Calculated properties

Formula, Symmetry, Method, Volume [Å³ per atom], lab value
Rb4PdPtC4, C2/m, PBE, 27.5, -
InGaS3, "R3c, no. 161", PBE+D3, 20.4, -
vacancy-ordered double perovskite cesium hexachlorostannate(IV), "Fm-3m, no. 225", PBE, 34.4, volume = 30.77 Å³/atom (diffraction)
B20 CoSi, P213, r2SCAN, 10.5, -
GeTiO3, "R-3, no. 148", LDA, 13.1, -
Mg4ZnO5, Immm, PBEsol, 9.4, -
ordered Sb2Se0.5Te2.5, "Cm, no. 8", PET-OMat-S+D3(BJ) (machine-learned potential), 30.9, -
delafossite LaCuO2, R-3m, r2SCAN, 18.1, volume = 18.10 Å³/atom (diffraction)